## Cs₃Sb₂Br₉ (space group P3̄m1)
r²SCAN+rVV10 results
cohesive energy per atom: 2.87 eV/atom

## HfRh (space group Pm-3m)
B3LYP results
a-axis lattice constant: 3.290 Å
experimental value: a = 3.227 Å (experimental value quoted from Pearson's Handbook)

## bromargyrite (AgBr)
revPBE results
ν_TO(Γ): 51.6 1/cm
experimental value: zone-centre TO phonon 80 cm⁻¹ (infrared reflectivity oscillator fit)

## dwornikite (NiSO₄·H₂O)
rVV10, Reuss's bound, as under hydrostatic pressure results
B_0: 64 GPa
experimental value: bulk modulus 60 GPa (monoclinic kieserite type (alpha), high-pressure crystallography)

## Tl₄PbTe₃ (space group I4/mcm)
vdW-DF-cx results
average volume per atom: 31.6 Å³ per atom
experimental value: volume 31.96 Å³/atom (diffraction)

## Ni2HfGa (space group Fm-3m)
revPBE results
average volume per atom: 14.4 Å³ per atom
experimental value: volume 13.81 Å³/atom (diffraction)

## beta-Na₂S₂
r²SCAN+rVV10 results
a-axis lattice constant: 4.433 Å
unit cell dimension c: 10.121 Å
experimental value: a = 4.494, c = 10.228 Å (X-ray rotation and powder photographs)

## NbF₅ (space group C2/m)
r²SCAN-L results
average volume per atom: 14.5 Å³ per atom
experimental value: volume 14.72 Å³/atom (diffraction)

## Bi₂ZnB₂O₇ (space group Pba2)
B3LYP results
average volume per atom: 12.6 Å³ per atom
experimental value: volume 12.13 Å³/atom (293 K, diffraction)

## CrVO4-type InVO₄
vdW-DF3-opt2 results
average volume per atom: 13.6 Å³ per atom
experimental value: volume 13.53 Å³/atom (diffraction)

## LaAl (space group Cmcm)
optB86b-vdW results
a-axis lattice constant: 9.418 Å
cell length b: 7.723 Å
unit cell dimension c: 5.714 Å

## PbAlO(BO₃) (space group Pnma)
r²SCAN results
average volume per atom: 11.6 Å³ per atom
experimental value: volume 11.33 Å³/atom (diffraction)

## antifluorite Be₂B (space group Fm3̄m)
r²SCAN results
shear modulus (isotropic average): 120 GPa
isotropic Young's modulus: 283 GPa
Poisson's ratio (polycrystalline average): 0.181
elastic constant C11: 271 GPa
elastic constant C12: 86.6 GPa
elastic constant C13: 86.6 GPa
experimental value: shear modulus 123 GPa (ceramic, ultrasonic velocity)

## MgIn2S4 (space group Imma)
PBE results
a-axis lattice constant: 7.721 Å
cell length b: 7.648 Å
unit cell dimension c: 10.818 Å

## YbTe (space group Fm-3m)
BEEF-vdW results
shear modulus (isotropic average): 25.2 GPa
isotropic Young's modulus: 60.1 GPa
Poisson's ratio (polycrystalline average): 0.191
elastic constant C11: 83.9 GPa
elastic constant C12: 6.7 GPa
elastic constant C13: 6.7 GPa

## pyrochlore AgSbO₃
PBE results
E_f: -0.94 eV/atom

## L10 PtHg
r²SCAN results
average volume per atom: 17.6 Å³ per atom
experimental value: volume 16.88 Å³/atom (diffraction)

## CrF₂ (space group P2₁/c)
rev-vdW-DF2 results
a-axis lattice constant: 3.639 Å
cell length b: 4.642 Å
unit cell dimension c: 5.492 Å
angle β between lattice vectors a and c: 121.04 deg
experimental value: a = 3.513, b = 4.713, c = 5.565 Å (293 K, powder XRD, on the paper's own axes)

## stibnite Sb2S3 (space group Pnma), on the r2SCAN+rVV10 structure
QSGW results
calculated bandgap energy: 2.10 eV
experimental value: band gap 1.78 eV (direct)

## beta-FeB (space group Pnma)
r²SCANh results
E_f: -0.16 eV/atom
experimental value: formation enthalpy -71.2 kJ/mol (powder, 298 K)

## Gd₅Si₃ (space group P6₃/mcm)
PBEsol results
total magnetic moment per atom: 4.66 μ_B/atom

## α-AgGaO₂
r²SCAN results
elastic constant C44: 13.6 GPa
elastic constant C66: 81.0 GPa

## Ba₃V₄O₁₃ (space group C2/c)
BLYP results
remark: it relaxed far from the starting structure
a-axis lattice constant: 15.976 Å
cell length b: 9.276 Å
unit cell dimension c: 10.518 Å
angle β between lattice vectors a and c: 109.20 deg
experimental value: a = 16.107, b = 8.949, c = 10.171 Å (powder XRD, on the paper's own axes)

## gamma TiAl
HSE06+D3 results
a-axis lattice constant: 2.758 Å
unit cell dimension c: 4.039 Å
experimental value: TiAl (tetragonal P4/mmm): a = 2.826, c = 4.074 Å (phase in multiphase Dy-doped Ti-Al alloy, XRD Rietveld refinement)